ordered Ge$_{0.125}$Si$_{0.875}$ in Amm2; GGA-PBEsol; longest distance from Si to its first shell of neighbours 2.389 Å
GeBiSb3Te7 in P3m1, -1.5% biaxial strain in the (0001) plane; rev-vdW-DF2 (remark: doubtful: the gap is so narrow that the bands may be inverted); mean electron effective mass 0.10 m_e
ordered LiGa$_{0.5}$Al$_{0.5}$Ge in R3m, under +1.8% shear between [11$\bar{2}$0] and [0001]; SevenNet-l3i5+D3(BJ) (machine-learned potential) (remark: without LO-TO splitting); highest zone-center phonon frequency 348 cm-1
HfTaNb$_2$N$_4$ in P2/m; GGA-PBEsol; formation energy -1.6 eV/atom
HfNi2Si2 in I4/mmm, at 3 GPa; MACE-MPA-0 (machine-learned potential); volume 13 Å³/atom
Ni$_3$Ag$_3$Sn$_2$ in P4mm; MACE-MPA-0 (machine-learned potential); elastic constant C44 29.84 GPa; Poisson's ratio (Hill average) 0.354; longitudinal speed of sound in a polycrystal 3.653 km/s; transverse speed of sound in a polycrystal 1.735 km/s; elastic Debye temperature 229.8 K
Ga$_7$PAs$_6$ in R3; GGA-PBEsol; volume 22 Å³/atom
Ba$_2$Co$_4$Ge$_5$ in Cmcm; GGA-PBE; largest spin moment on one atom 0.000 μB
CrFeHgZn in P4mm, pressure: 8 GPa; GGA-PBEsol (remark: not the ground state); lattice constant a 3.060 Å; lattice constant c 5.901 Å; density 11.23 g/cm³; mean distance to the nearest neighbour 2.564 Å
rhombohedral Bi$_2$Se$_3$ in R$\bar{3}$m; GFN1-xTB (tight binding); shear modulus (Hill average) 17.03 GPa; Young's modulus (Hill average) 45.33 GPa; elastic constant C11 83.21 GPa; elastic constant C12 33.78 GPa; elastic constant C13 32.73 GPa; elastic constant C33 50.20 GPa; vs measured: Bi2Se3 (R-3m): Young's modulus = 58.6 GPa (film, polycrystalline, (00l)-textured, nanoindentation)
HfWTi2O8 in Cm; DFT-LDA; formation energy -3.1 eV/atom
InGaScAlO6 in Cm, at 5 GPa; GGA-PBE; longest distance from O to its first shell of neighbours 2.198 Å; change in volume -3.503 %
BaSrCoNiO$_5$ in Pmmm, pressure: 6 GPa; PBE+U (remark: doubtful: the cell isn't fully relaxed); net magnetic moment 0.5 μB/atom
LaLuCO in R3m, uniaxial strain ε = +3% along [0001]; GGA-PBEsol; computed band gap 0.2 eV
ordered SrAgSi$_{0.5}$Ge$_{0.5}$ in Pmm2; GGA-PBEsol; density of states within about 0.2 eV of the Fermi level 0.375 states/eV per atom
RuOCl$_2$, 2D slab, isotropic in-plane strain of +1%; PET-MAD-S 1.6 (machine-learned potential) (remark: without LO-TO splitting); highest zone-center phonon frequency 793 cm-1
ordered Si$_{0.25}$Ge$_{0.75}$O$_2$ in Immm, +3% biaxial strain parallel to (001); MACE-MPA-0 (machine-learned potential); volume 10 Å³/atom
lonsdaleite (C) in P63/mmc, -4.5% biaxial strain in the (10-10) plane, other dimensions held; GGA-PBE; energy relative to the unstrained cell 102.0 meV/atom; mean in-plane stress, positive in tension -69.31 GPa
RuPdNi$_2$Ge$_4$ in Pm; GGA-PBE; volume 15 Å³/atom
Na$_2$CoGaO$_4$ in C2/m, uniaxial strain ε = +1.6% along [010]; GGA-PBEsol (remark: without LO-TO splitting); highest zone-center phonon frequency 560 cm-1
ordered Nb$_{0.5}$Ta$_{0.5}$Si in P4/mmm, in the unit cell of HfTaSi$_2$; PET-OMat-S (machine-learned potential); bulk modulus 132 GPa
perovskite KMgH$_3$; GGA-PBE (remark: without LO-TO splitting); highest zone-center phonon frequency 1156 cm-1
ordered W$_{0.5}$Mo$_{0.5}$VO$_5$ in P$\bar{4}$, uniaxial strain ε = -1% along [100]; mBJ; net magnetic moment 0.1 μB/atom
Cs$_2$CdPbBr$_6$ in Fm$\bar{3}$m; HSE; computed smallest direct gap 3.495 eV
ThO$_2$ in Fm$\bar{3}$m, under +3.6% shear between [001] and [110]; GGA-PBEsol (remark: without LO-TO splitting); highest zone-center phonon frequency 454 cm-1; vs measured: ThO2 (Fm-3m): highest zone-centre phonon = 466 cm⁻¹ (by Raman spectroscopy, on a single crystal)
Eu2STe in P4/mmm; WC; mean Fermi velocity 1.307 10⁵ m/s; largest spin moment on one atom 6.803 μB
Hf$_2$Zr$_5$N$_7$ in C2/m, -2.4% biaxial strain parallel to (010); GGA-PBE; volume 12 Å³/atom
SnSi5 in P3m1; PET-OMAD-S (machine-learned potential); lowest optical phonon at the zone centre (negative if imaginary) 57.54 cm⁻¹
Zr$_3$NbC$_4$ in R$\bar{3}$m; rSCAN; density of states within about 0.2 eV of the Fermi level 0.249 states/eV per atom
GaInN2 in P-4m2; DFT-LDA; volume 13 Å³/atom
ordered W$_{0.5}$Mo$_{0.5}$S$_2$ in P$\bar{6}$m2, uniaxial strain ε = +1% along [11$\bar{2}$0]; rev-vdW-DF2; energy relative to the unstrained cell 1.096 meV/atom; uniaxial stress, positive in tension 2.090 GPa
stannite-type Cu$_2$FeGeS$_4$, uniaxial strain ε = -0.8% along [001]; GGA-PBE (remark: not the ground state); mean transverse strain 0.288 %